At the PBE+D3(BJ) level, a sheet of Sn3S4Se2 in Cm (1 layer) shows a cleavage energy of 0.33 J/m2.

According to DFT-LDA, a W substitutional on Ta (WTa) (site 3 of 4) in C₈Ta₇Ti in #47 (with 14.3% tungsten) has a density of states within about 0.4 eV of the Fermi level of 0.338 states/eV per atom.

According to PBE+D3(BJ), an isolated sheet of ordered InSe₀.₅S₀.₅ in #8 (2L) (remark: doubtful) has an electron affinity of 4.67 eV.

At the vdW-DF-cx level, a (010)-oriented CsGaSe₃ surface in #14 (6.4 Å thick) (remark: doubtful: it includes the strain energy of another functional's geometry) shows a surface energy of 0.23 J/m2.

According to GGA-PBE, a (100)-oriented ordered PtGe₀.₅Si₀.₅ surface in #31 (7.3 Å thick) has a work function of 4.74 eV.

At the DFT-LDA level, a neutral Hf-site vacancy (VHf) in ordered Hf₀.₅Zr₀.₅Se₂ in #119 (30 atoms/cell) (remark: doubtful) shows a net spin moment of the cell of 0.000 μB.

According to GGA-PBEsol, a (110)-oriented N₂ScY surface in #123 (7.0 Å thick) has an ionization potential of 3.17 eV.

According to PET-OMAD-S (machine-learned potential), MoSiC2 in P63mc has a shear modulus (Hill average) of 75.70 GPa, a Young's modulus (Hill average) of 202.9 GPa, an elastic constant C11 of 318.1 GPa, an elastic constant C12 of 139.3 GPa, an elastic constant C13 of 142.8 GPa and an elastic constant C33 of 436.3 GPa.

At the GGA-PBEsol level, AgCoSi₂ in #26 shows a calculated band gap of 0.00 eV.

According to vdW-DF-cx, a Sb substitutional on Sn (SbSn) in S₆Sn₂Ti in #164 (substituted fraction x = 1/8) (remark: doubtful: it includes the strain energy of another functional's geometry) has a substitution energy of 1.00 eV.

At the GGA-PBEsol level, a (11-20)-oriented delafossite silver indium oxide surface in #166 (4.9 Å thick) shows an ionization potential of 5.15 eV.

According to DFT-LDA, the (110) surface of orthorhombic tridymite (SiO2) in C2221 (8.7 Å film) has an ionization potential of 8.35 eV. Experiment gives SiO2 (amorphous) an ionisation energy of 9.4 eV.

According to r²SCAN, a (010)-oriented NiPt₅Si₃ surface in #38 (22.5 Å thick) (remark: doubtful: it includes the strain energy of another functional's geometry) has a surface energy of 1.48 J/m2.

According to GGA-PBE, a (110)-oriented β-lutetium pyrosilicate surface (5.3 Å thick) has a calculated band gap of 3.55 eV. Measurements on bulk Lu2Si2O7 (C2/m) find an optical gap of 7.15 eV (10 K, exciton peak in synchrotron VUV luminescence excitation).

At the GGA-PBEsol level, a neutral Ge-site vacancy (VGe) (site 3 of 7) in ordered Sn₀.₁₂₅Ge₀.₈₇₅ in #156 (32 atoms/cell) shows a mean outward shift of the defect site's first shell of neighbours of -0.275 Å and a largest shift of a host atom of 0.521 Å.

According to r²SCAN, a neutral N interstitial in delta′-NbN in P63/mmc (36-atom cell) has a largest shift of a host atom of 0.640 Å.

At the GGA-PBEsol level, CuAu-I Al₀.₅Ga₀.₅As shows a density of 4.487 g/cm³, a mean distance to the nearest neighbour of 2.456 Å, a mean distance from Ga to its 4 nearest neighbours of 2.456 Å and a mean distance from Al to its 4 nearest neighbours of 2.456 Å.

At the revPBE level, a neutral Li interstitial in rutile TiO2 in P42/mnm (24-atom cell, O-rich) (remark: doubtful: it includes the strain energy of another functional's geometry) shows a formation energy of -0.76 eV.

At the PET-OMAD-S (machine-learned potential) level, GaAl4P3As2 in R3m shows a shear modulus (Hill average) of 40.10 GPa, a Young's modulus (Hill average) of 102.3 GPa, an elastic constant C11 of 138.4 GPa, an elastic constant C12 of 50.34 GPa, an elastic constant C13 of 40.17 GPa and an elastic constant C33 of 145.4 GPa.

At the r²SCAN level, neutral antisite Cs on the Tl sublattice (CsTl) in ClCsITl in #99 (32-atom cell, chemical potentials of the pure elements) (remark: doubtful: it includes the strain energy of another functional's geometry) shows a formation energy of -1.70 eV.

At the GGA-PBEsol level, a Si substitutional on As (SiAs) (site 1 of 5) in As₅Ga₆P in #156 (with 20% silicon) shows a lattice constant a of 3.934 Å, a lattice constant c of 19.74 Å, a mean distance from the doped site to its 4 nearest neighbours of 2.435 Å and a change in volume per atom of -0.697 %.

According to GGA-PBEsol, ordered Si₀.₅Ge₀.₅ in #166 has a calculated smallest direct gap of 0.451 eV.

According to revTPSS, a (11-20)-oriented ordered Ba₀.₅Sr₀.₅F₂ surface in #166 (4.3 Å thick) (remark: doubtful: it includes the strain energy of another functional's geometry) has a surface energy of 0.38 J/m2.

At the GLLB-SC level, a (110)-oriented cubic aluminum antimonide surface (13.1 Å thick) shows a calculated band gap of 1.30 eV. Measurements on bulk AlSb (sphalerite, F-43m) find a band gap of 1.6 eV (298 K).